Calculated properties

weberite CrF7Na2Ni, (001)-plane biaxial strain: -1% by r²SCAN => net spin moment 0.5 μ_B/atom
Ni7Sn [P-6m2] by GGA-PBEsol => net spin moment 0.3 μ_B/atom
Al2MnV [P4/mmm, no. 123], (001)-plane biaxial strain: +3% by LDA => net spin moment 0.5 μ_B/atom
FeIS2 [C2/m, no. 12], (001)-plane biaxial strain: +1.5% by GAM => net spin moment 0.0 μ_B/atom
Ni3Rh [Pmmn, no. 59] by HSEsol (remark: doubtful: the cell isn't fully relaxed) => net spin moment 0.9 μ_B/atom
Ag2Al2CoCuTi2 [P-4m2, no. 115] by LDA => net spin moment 0.0 μ_B/atom
F34Fe7Sn7 [C2/m, no. 12] by PBEsol0 (remark: not the ground state) => net spin moment 0.7 μ_B/atom
Mn12Si5 [R32] by r²SCAN (remark: doubtful) => net spin moment 1.1 μ_B/atom
ScNiCr2O6 [R3] by MS-PBEl (remark: not the ground state) => net spin moment 0.7 μ_B/atom
Ca3FeNb2O9 [P-3m1, no. 164], under 3 GPa by r²SCAN => net spin moment 0.3 μ_B/atom
FeGa4Mn4Ni4Ru3 [P-43m, no. 215] by AM05 => net spin moment 1.0 μ_B/atom
VPt3 [Pm-3m], +3% biaxial strain in the (001) plane by PBEsol+SOC => net spin moment 0.3 μ_B/atom [experiment: unstrained VPt3 (Cu3Au type, Pm-3m): saturation moment per atom 0.0253 μB (atomically ordered)]
Ba3FeO9Sn2 [P-3m1, no. 164], under 2.5 GPa by HSE => net spin moment 0.3 μ_B/atom
Ag2Cu2Rh3 [Amm2, no. 38] by GGA-PBEsol => net spin moment 0.0 μ_B/atom
MnPd5Ni6 [Pmm2] by GGA-PBEsol (remark: doubtful) => net spin moment 0.7 μ_B/atom
quaternary Heusler CrFeCoGe [F-43m] by PBEsol+SOC => net spin moment 0.8 μ_B/atom [experiment: saturation moment per atom 0.75 μB (polycrystal, 5 K, M(H) in a PPMS)]
CoC4N2H4F2 [Cmmm, no. 65] by HSE (remark: not the ground state) => net spin moment 0.2 μ_B/atom
CoCuNi [P4/nmm, no. 129] by LDA => net spin moment 0.7 μ_B/atom
CuGa4MnSc2 [Amm2, no. 38] by GGA-PBEsol => net spin moment 0.3 μ_B/atom
Cl6KNaPu [Cm, no. 8], (001)-plane biaxial strain: +3% by r²SCAN => net spin moment 0.4 μ_B/atom
Cs2MoBr5I [I4mm], -2.25% biaxial strain in the (001) plane by HSE => net spin moment 0.2 μ_B/atom
O2V(R), shear strain of +1.12% between the [110] and [001] directions by HSE => net spin moment 0.3 μ_B/atom
CoMgMnPt [F-43m, no. 216], in the unit cell of MgMnRhPt by rMS-RPBEl => net spin moment 1.3 μ_B/atom
Cs2I6NaV [P-3m1, no. 164], shear strain of +3% between the [1-100] and [0001] directions by HSE => net spin moment 0.2 μ_B/atom